Computed values

## RuCu$_4$ in R$\bar{3}$m
HSE06 results
density of states within about 0.2 eV of the Fermi level: 0.481 states/eV per atom

## Cu$_2$AlGaS$_4$ in I$\bar{4}$
WC results
formation energy: -0.74 eV per atom

## CsLaIn$_2$I$_6$ in R3, under biaxial strain of -0.8% in the (0001) plane
LDA results
volume: 45.3 Å³ per atom

## Pb3ZnSTeSe2 in Amm2
PBEsol results
remark: doubtful: it relaxed to a cell whose proportions differ from the given one's by over 8%
volume: 27.9 Å³ per atom

## Zr$_3$V$_3$C$_2$N$_4$ in P3m1
LDA results
density of states within about 0.4 eV of the Fermi level: 0.527 states/eV per atom

## LaPdSb in F$\bar{4}$3m
PET-OMat-S (machine-learned potential) results
longitudinal speed of sound in a polycrystal: 4.015 km/s
transverse speed of sound in a polycrystal: 2.157 km/s
elastic Debye temperature: 239.6 K

## Ga$_4$AlPAs$_4$ in R3m
PBEsol results
formation energy: -0.35 eV per atom

## Na2SiTeO6 in R3
M11-L results
remark: doubtful
hole mass (harmonic mean over directions): 5.955 m_e

## GeCl4 in I-42m
SevenNet-l3i5+D3(BJ) (machine-learned potential) results
remark: without LO-TO splitting
highest zone-center phonon frequency: 410 cm⁻¹

## BaYAu$_2$ in P4/mmm
PET-OMat-S (machine-learned potential) results
bulk modulus: 49 GPa

## dhcp Au
EAM (force field) results
volume: 17.9 Å³ per atom
lab value: Au (Fm-3m): volume = 16.96 Å³/atom (diffraction)

## Sb$_2$S$_3$ in P2$_1$/c, under biaxial strain of -0.8% in the (010) plane
HSE06+D3(BJ) results
calculated band gap: 2.23 eV
lab value: unstrained Sb2S3 (orthorhombic, Pnma): band gap = 1.7 eV (300 K)

## CdZn$_2$STe$_2$ in I$\bar{4}$m2, -3% [001] uniaxial strain
HSE06 results
calculated smallest direct gap: 1.815 eV
energy relative to the unstrained cell: 2.844 meV/atom
uniaxial stress, positive in tension: -1.056 GPa

## BaAlGaSe$_4$ in Ama2, +3% uniaxial deformation along [001], cell otherwise fixed
PBEsol results
calculated band gap: 2.27 eV

## MgLaNO in Pmc2$_1$
HSE06 results
volume: 16.4 Å³ per atom

## Nb$_3$Te$_2$ in I4/mmm, under biaxial strain of -2% in the (001) plane
HSE06+D3(BJ) results
calculated band gap: 0.00 eV